First-principles data

Formula & Symmetry & Case & expt. & Functional & Remark & Enthalpy of formation [eV/atom] \\
\hline
monoclinic Al3As2Ga3P4 & Cm, #8 & - & - & r²SCAN+D3(BJ) & doubtful: it includes the strain energy of another functional's geometry & -0.58 \\
tetragonal Cl2CsIPb & P4/mmm, #123 & - & - & DFT-PBE & - & -1.42 \\
2H-tungsten disulphide & - & atomically thin sheet, 1 monolayer & - & SevenNet-l3i5 (machine-learned potential) & doubtful: it includes the strain energy of another functional's geometry & -0.84 \\
tetragonal Ba6O2PbSn & P4/mmm, #123 & - & - & SevenNet-0+D3(BJ) (machine-learned potential) & - & -1.52 \\
monoclinic HfN6Nb3Ta2 & Cm, #8 & - & - & DFT-PBE & - & -1.07 \\
monoclinic CN5Ti6 & C2/m, #12 & - & - & DFT-PBEsol & doubtful: it includes the strain energy of another functional's geometry & -1.98 \\
1T-platinum ditelluride & - & - & formation enthalpy = -0.28 eV/atom (powder, 298.15 K, calorimetry) & DFT-PBEsol & - & -0.42 \\
4H-carborundum & P63mc, #186 & - & formation enthalpy = -66.6 kJ/mol (4H) & PW91 & doubtful: it includes the strain energy of another functional's geometry & -0.28 \\
trigonal ordered Sn0.25Si0.75 & P3m1, #156 & - & - & DFT-PBE & - & 0.15 \\
t-zirconium oxide & - & - & ZrO2 (phase not stated): formation enthalpy = -1097 kJ/mol, or -3.79 eV/atom (298 K) & DFT-r2SCAN & doubtful: it includes the strain energy of another functional's geometry & -3.77 \\
TiGeSi & C2/c & - & - & DFT-PBEsol & - & -0.58 \\
Ta3W3Al2 & R32 & - & - & DFT (LDA) & doubtful: it includes the strain energy of another functional's geometry & -0.12 \\